DFT results

We ran PW91 on a 2D sheet of Ge$_2$WCrTe$_6$ (strained +2.4% along both in-plane axes) (remark: doubtful) and found that its work function is 4.62 eV.
We ran PET-OMat-S+D3(BJ) (machine-learned potential) on LaLuTa2O8 (space group C2) (+2% biaxial strain in the (001) plane) and found that its energy relative to the unstrained cell is 6.413 meV/atom and its mean in-plane stress, positive in tension is 3.747 GPa.
We ran PBE on monoclinic SnSi$_3$CGe$_3$ (space group Cm, #8) and found that its shortest distance from Ge to its first shell of neighbours is 2.388 Å and its longest distance from Ge to its first shell of neighbours is 2.677 Å.
We ran TPSS on GeSiO4 (space group P21) (-3.6% biaxial strain in the (100) plane) and found that its mean electron mass is 0.57 electron masses.
We ran PBE on a 2D sheet of lead(II) selenide and found that its calculated band gap is 1.23 eV.
When trigonal In$_2$GaP$_2$As (space group P3m1, #156) is calculated with r2SCAN, the calculated band gap is 0.78 eV.
We ran LDA on a 2D sheet of SnMoS$_4$ and found that its density of states within about 0.2 eV of the Fermi level is 0.397 states/eV per atom.
When trigonal Pt$_2$In$_3$ (space group P-3m1, #164) is calculated with MS2 (remark: doubtful: the average over energy may be far from the value at the Fermi level itself, and can even change the other way), the density of states within about 0.2 eV of the Fermi level is 0.222 states/eV per atom.
We ran MACE-MPA-0 (machine-learned potential) on orthorhombic MnCoFe$_6$ (space group Pmm2, #25) (remark: without LO-TO splitting) and found that its top optical phonon is 171 cm⁻¹.
We ran PBEsol on Sc6GaN7 (space group Immm) (-0.5% biaxial strain in the (100) plane) and found that its longest distance from N to its first shell of neighbours is 2.232 Å and its strain normal to the (100) plane is 0.238 %.
We ran PBE+D3(BJ) on orthorhombic ordered W$_{0.75}$Mo$_{0.25}$S$_2$ (space group Imm2, #44) (biaxially strained by +0.75% in the (010) plane) and found that its longest distance from S to its first shell of neighbours is 2.412 Å and its strain normal to the (010) plane is -0.238 %.
We ran PBE on GeBi3SbSe7 (space group P3m1) and found that its calculated band gap is 0.22 eV.
We ran GFN1-xTB (tight binding) on tetragonal ZrWSe$_5$ (space group I4mm, #107) (at 6 GPa) and found that its calculated band gap is 0.00 eV.
When rhombohedral NaAgClBr (space group R3m, #160) is calculated with PET-MAD-S 1.6 (machine-learned potential), the volume is 23.6 Å³ per atom.
When cubic CsMnH$_3$ (space group Pm-3m, #221) is calculated with SevenNet-0 (machine-learned potential), the volume is 13.6 Å³ per atom.
We ran PBE on K2AgVS4 (space group Fddd) and found that its calculated smallest direct gap is 1.415 eV.
We ran r2SCAN on tetragonal GeAs$_2$S$_2$Te$_2$ (space group I-4m2, #119) and found that its density is 5.235 g/cm³, its mean distance to the nearest neighbour is 2.686 Å, its lattice constant a is 5.481 Å, its lattice constant c is 11.44 Å and its mean distance from the As site to its 6 nearest neighbours is 2.735 Å.
We ran PBEsol on hexagonal FeCo$_2$Pt (space group P-6m2, #187) (at the lattice parameters of FeCo$_2$Ni) (remark: doubtful) and found that its density of states within about 0.2 eV of the Fermi level is 1.422 states/eV per atom.
We ran SevenNet-0 (machine-learned potential) on B2 YZn and found that its volume is 23.0 Å³ per atom. As measured, it has a volume of 22.90 Å³/atom (diffraction).
We ran PET-OMat-S (machine-learned potential) on rhombohedral ordered In$_{0.75}$Ga$_{0.25}$P (space group R3m, #160) (under uniaxial strain of -1% in the [0001] direction) and found that its energy relative to the unstrained cell is 0.858 meV/atom and its uniaxial stress, positive in tension is -1.111 GPa.
We ran PBEsol on trigonal ordered Sn$_{0.25}$Si$_{1.75}$GeC (space group P3m1, #156) (at 20 GPa) (remark: doubtful: the cells may differ in a second way, such as a distortion that only some of them made, so their differences needn't come from the stated change) and found that its volume is 13.0 Å³ per atom.
We ran r2SCAN on rhombohedral ordered Mg$_{0.4}$Zn$_{0.6}$O (space group R-3m, #166) (at 3 GPa) and found that its calculated smallest direct gap is 2.368 eV. In experiments on Mg0.4Zn0.6O (alloy, wurtzite, P63mc), the optical gap is 4.35 eV (film, 298 K, direct-gap plot, excitonic edge, barrier layer, optical transmittance).
We ran PBEsol on cubic AgCuCoSn (space group F-43m, #216) (at 10 GPa) and found that its density of states within about 0.2 eV of the Fermi level is 0.684 states/eV per atom, its mean Fermi velocity is 4.850 10⁵ m/s and its spin polarisation near the Fermi level is -13.89 %.
We ran PBE+D3(BJ) on SnO (space group Pmn21) (+0.75% shear strain between [001] and [100]) and found that its energy relative to the unstrained cell is 0.084 meV/atom and its shear stress is 0.182 GPa.